At the DFT-PBEsol level, Ge₃Si₃N₈ (#5) (+3% biaxial strain parallel to (100)) shows a maximum first-shell bond length around germanium of 1.880 Å and an out-of-plane strain ε_⊥ for the (100) orientation of -3.358 %.
At the DFT (LDA) level, Cd₂ZnS₃ (#119) shows a calculated electronic band gap of 1.0 eV.
At the WC level, Li₅Sb (#155) shows an electronic DOS in a window of about ±0.2 eV centered on the Fermi energy of 0.397 states/eV per atom.
According to revPBE, Co3NiSi8 (R-3m) (+1% uniaxial strain along [11-20]) has an electronic DOS in a window of about ±0.4 eV centered on the Fermi energy of 0.280 states/eV per atom.
According to DFT-PBE, Si₂CGe (#160) (+1.5% [0001] uniaxial strain) has a lattice constant a of 3.405 Å, a c-axis lattice parameter of 18.26 Å, a ρ of 3.827 g/cm^3, a mean NN distance of 2.047 Å, a shortest Ge nearest-neighbour distance of 2.303 Å and a maximum first-shell bond length around germanium of 2.419 Å.
According to DFT-PBEsol, TiHf₂O₆ (#21) (+2.4% [100]/[010] shear strain) has a mean NN distance of 1.864 Å, a shortest O nearest-neighbour distance of 1.804 Å and a maximum first-shell bond length around oxygen of 1.945 Å.
According to DFT (LDA), CrFe₃Ge₈ (#21) has an electronic DOS in a window of about ±0.4 eV centered on the Fermi energy of 0.654 states/eV per atom, a spin polarisation in the vicinity of the Fermi level of -9.25 % and a largest on-site spin moment of 1.145 μ_B.
At the DFT-PBEsol level, Ru3Co6Cu5 (P3m1) (+1% uniaxial strain along [0001]) shows a lattice constant a of 2.550 Å, a c-axis lattice parameter of 28.77 Å, a ρ of 9.992 g/cm^3, a mean NN distance of 2.491 Å, a shortest Co nearest-neighbour distance of 2.415 Å and a maximum first-shell bond length around cobalt of 2.550 Å.
According to WC, orthorhombic MgSiN₂ (#33) has a hole effective mass m_h* harmonically averaged over directions of 1.401 mₑ.
According to DFT-PBEsol, ZrTiSi₂ (#59) (at a pressure of 4 GPa) has an electronic DOS in a window of about ±0.2 eV centered on the Fermi energy of 0.401 states/eV per atom.
According to EAM (force field), FePdCo₂ (#123) has a lowest Γ-point phonon frequency excluding acoustic modes (imaginary reported as negative) of 157.5 cm-1.
At the DFT-PBEsol level, KNaGa2Te4 (I422) (+1% uniaxial strain along [110]) shows a calculated electronic band gap of 0.3 eV.
At the SCAN level, La₂AuGe₃Si₃ (#38) shows an electronic DOS in a window of about ±0.2 eV centered on the Fermi energy of 0.246 states/eV per atom.
According to DFT-PBEsol, HfN (#194) has an average volume per atom of 11 Å³/atom. Experimentally, HfN (Fm-3m) has a volume of 11.53 Å³/atom (diffraction).
At the DFT-PBEsol level, Ga3AlN4 (Pm) (+2% biaxial strain in the (001) plane) shows an average volume per atom of 11 Å³/atom.
According to DFT-PBEsol, B1 CdS has a ρ of 6.104 g/cm^3, a mean NN distance of 2.699 Å, a lattice constant a of 5.397 Å and a smallest separation between any cadmium atom and another atom of 2.699 Å. In experiments on it, a = 5.464 Å (powder). In experiments on CdS (P63mc), the density is 4.82 g/cm³ (300 K).
At the HSEsol level, InAlO₃ (#155) shows a calculated smallest direct gap of 4.481 eV.
According to DFT-PBEsol, VWSe₅ (#31) (at a pressure of 2.5 GPa) has a magnetic moment per atom of 0.1 μB/atom.
According to DFT-PBEsol, ZrTiMoN₃ (#156) has a ΔH_f of -1.4 eV/atom.
According to DFT-PBEsol, BC₂N (#17) (remark: without LO-TO splitting) has a top zone-centre optical mode of 1241 cm-1.
According to DFT-PBE, a sheet of PbBi2Te4 has a ΔH_f of -0.3 eV/atom.
According to SevenNet-0 (machine-learned potential), Sn3HfZr2O9 (Cmmm) (remark: without LO-TO splitting) has a top zone-centre optical mode of 818 cm-1.
At the optB88-vdW level, Sr₃ZrTi₂O₉ (#164) (+1.5% [112̄0]/[0001] shear strain) shows a calculated electronic band gap of 2.2 eV.
According to DFT-PBE, ZnIn₂GeO₆ (#187) (at a pressure of 16 GPa) has a lattice constant a of 3.353 Å, a ρ of 6.801 g/cm^3, a mean NN distance of 1.940 Å and a ⟨d⟩ from the Zn site to its 3 NNs of 1.936 Å.
According to DFT-PBEsol, 8H-ZnS (initialized in form 1 of P63mc) has an average volume per atom of 19 Å³/atom. Experiment gives it a volume of 19.71 Å³/atom (8-layer polytype, diffraction).
According to r2SCAN+D3(BJ), NbWMoS₆ (#8) (+1.5% biaxial strain parallel to (010)) has an average volume per atom of 19 Å³/atom.
According to r2SCAN+rVV10, NiPt₃Si₄ (#6) has an electronic DOS in a window of about ±0.2 eV centered on the Fermi energy of 0.266 states/eV per atom.
According to DFT-PBE, Zr3CrN4 (Pm-3m) has an electronic DOS in a window of about ±0.2 eV centered on the Fermi energy of 0.317 states/eV per atom, a spin polarisation in the vicinity of the Fermi level of 12.37 % and a largest on-site spin moment of 3.417 μ_B.
According to PET-MAD-S 1.6 (machine-learned potential), Hf₂Ni₃Si₄ (#64) (+2% biaxial strain parallel to (001)) has an average volume per atom of 14 Å³/atom.
At the DFT-r2SCAN level, epsilon-TaN (#189) shows a calculated electronic band gap of 0.0 eV. Experimentally, it has a band gap of 0 eV (ε, hexagonal, a metal, no gap).
According to PET-OMat-S (machine-learned potential), Ga5P2As3 (R3m) has a ΔH_f of -0.4 eV/atom.
According to BLYP, a 2D form of VReS₄ has an IP of 5.4 eV.